Calculated properties

WC predicts that Al2TaC2 (space group Immm) (at a pressure of 3 GPa) has a density of electronic states g(E) within roughly 0.2 eV on either side of the Fermi level of 0.414 states/eV per atom.

PBEsol gives Cd3SnHgSe5 (space group R3m) a density of electronic states g(E) within roughly 0.2 eV on either side of the Fermi level of 0.174 states/eV per atom.

WC gives U2NiZnSn2 (space group P-6m2) ((0001) in-plane biaxial strain of +2%) a density of electronic states g(E) within roughly 0.2 eV on either side of the Fermi level of 1.293 states/eV per atom, a near-E_F spin polarization of 27.33 % and a largest single-site spin moment (m_max) of 2.055 Bohr magnetons.

AM05 predicts that Pd2B (space group Pnnm) (-0.8% uniaxial deformation along [010]) has a density of electronic states g(E) within roughly 0.2 eV on either side of the Fermi level of 0.279 states/eV per atom.

r²SCAN predicts that Pt5TiGe3 (space group Amm2) has a density of electronic states g(E) within roughly 0.2 eV on either side of the Fermi level of 0.411 states/eV per atom.

r²SCAN predicts that Ta2Cr3C2N3 (space group P3m1) ((0001) in-plane biaxial strain of -2.25%) has a density of electronic states g(E) within roughly 0.2 eV on either side of the Fermi level of 0.226 states/eV per atom, a total energy per atom referenced to zero strain of 23.30 meV per atom and a mean in-plane stress σ_∥ (positive = tensile) of -18.11 GPa.

LDA predicts that NpCo2 (space group Fd-3m) has a density of electronic states g(E) within roughly 0.2 eV on either side of the Fermi level of 1.970 states/eV per atom, a near-E_F spin polarization of 43.55 % and a largest single-site spin moment (m_max) of 1.757 Bohr magnetons. When NpCo2 (Fd-3m) is measured, the ordered moment is 0.5 μB (cubic Laves phase (MgCu2 type), for Np, neutron diffraction or Mössbauer).

TPSS predicts that rhodplumsite (Rh3Pb2S2) ((0001) in-plane biaxial strain of +1.6%) has a density of electronic states g(E) within roughly 0.2 eV on either side of the Fermi level of 0.599 states/eV per atom.

OFR2 predicts that FeAuPdMn (space group I-4m2) has a density of electronic states g(E) within roughly 0.2 eV on either side of the Fermi level of 0.597 states/eV per atom, a mean Fermi speed of 3.445 10⁵ m/s, a near-E_F spin polarization of 35.41 % and a largest single-site spin moment (m_max) of 3.743 Bohr magnetons.

LDA predicts that RbMnSb (space group P4/nmm) (remark: not the ground state) has a density of electronic states g(E) within roughly 0.2 eV on either side of the Fermi level of 0.784 states/eV per atom, a near-E_F spin polarization of -17.40 % and a largest single-site spin moment (m_max) of 3.639 Bohr magnetons. Experiment gives RbMnSb (P4/nmm) an ordered moment of 4.22 μB (for Mn, at 9.9 K, by neutron diffraction).

PBEsol predicts that Mn5PtNi2 (space group I4/mmm) (remark: doubtful) has a density of electronic states g(E) within roughly 0.2 eV on either side of the Fermi level of 1.137 states/eV per atom, a near-E_F spin polarization of 21.95 % and a largest single-site spin moment (m_max) of 2.503 Bohr magnetons.

PBEsol gives LaZnAl (space group P6_3mc) (in the unit cell of LaZnIn) a density of electronic states g(E) within roughly 0.2 eV on either side of the Fermi level of 0.266 states/eV per atom.